Crystal & Space group & Case & Functional & Remark & Calculated band gap [eV] & measured \\
\hline
AuFRaSe & P4/nmm, No. 129 & in the unit cell of RaAuSF & HSE12s & - & 1.3 & - \\
Pb3Si2 & R-3m, No. 166 & in the unit cell of Sn3Si2 & LDA & - & 0.0 & - \\
SnSi4O9 & C2 & - & evGW@r2SCAN & - & 6.2 & - \\
MgBeGe2P4 & I-4 & -1.2% biaxial strain in the (001) plane & PBEsol & - & 1.0 & - \\
MgPbSnTe3 & Imm2, No. 44 & - & HSE06 & - & 0.4 & - \\
Pd5PtSc4Zr2 & C2/m, No. 12 & - & PBEsol & - & 0.0 & - \\
GdKTe2 & R-3m, No. 166 & ε_[0001] = +1.6%, uniaxial & PBEsol & - & 0.7 & - \\
Al2Nb & Pmmn, No. 59 & - & HISS & - & 0.0 & - \\
AgBi3O6 & P2/m, No. 10 & - & HSE06 & - & 1.5 & - \\
CaO6SnY2 & R3, No. 146 & (10-10) plane strained biaxially by +4.5% & B3PW91 & - & 5.2 & - \\
Bi2CuO6Ru & R3, No. 146 & pressurized to 4 GPa & HSE06 & not the ground state; doubtful & 0.9 & - \\
CsRbTeF6 & P3 & - & r2SCAN+rVV10 & - & 5.2 & - \\
B2PSb & C2/m, No. 12 & - & LDA (VWN) & - & 0.0 & - \\
YLuV2Se8 & I-4 & -0.75% biaxial strain in the (001) plane & HSE06 & - & 0.9 & - \\
PTa & Cmcm, No. 63 & - & AM05 & - & 0.0 & PTa (I41md): band gap 0 eV (metallic, no gap) \\
AsCdGePSn & P1, No. 1 & - & r2SCAN+SOC & - & 0.0 & - \\
MgRh4TiZn2 & P4/mmm, No. 123 & in the unit cell of TiRh4Zn2Al & LDA+SOC & - & 0.0 & - \\
chalcopyrite AlCuSe2 & - & - & HSE06 & - & 2.3 & band gap 2.6 eV \\
Al3Ga2Ta & P-4m2, No. 115 & in the unit cell of HfGa2Al3 & TM & - & 0.0 & - \\
Ag2CoSnS4 & I-42m & - & HSE06 & - & 1.5 & - \\
CsNa2RbTe4Ti & P2, No. 3 & - & r²SCAN & - & 1.6 & - \\
AsNaS2 & Pm, No. 6 & in the unit cell of NaSbS2 & LDA & - & 0.6 & unstrained AsNaS2 (P21/c): band gap 2.23 eV \\
ε-FeSi & P213 & - & HSE12 & doubtful: the k-points may have missed a band edge, or a crossing of bands & 2.0 & band gap 0.05 eV (B20, at low temperature, approximate) \\
HI2Na & I4/mcm, No. 140 & - & HSE06 & - & 4.0 & - \\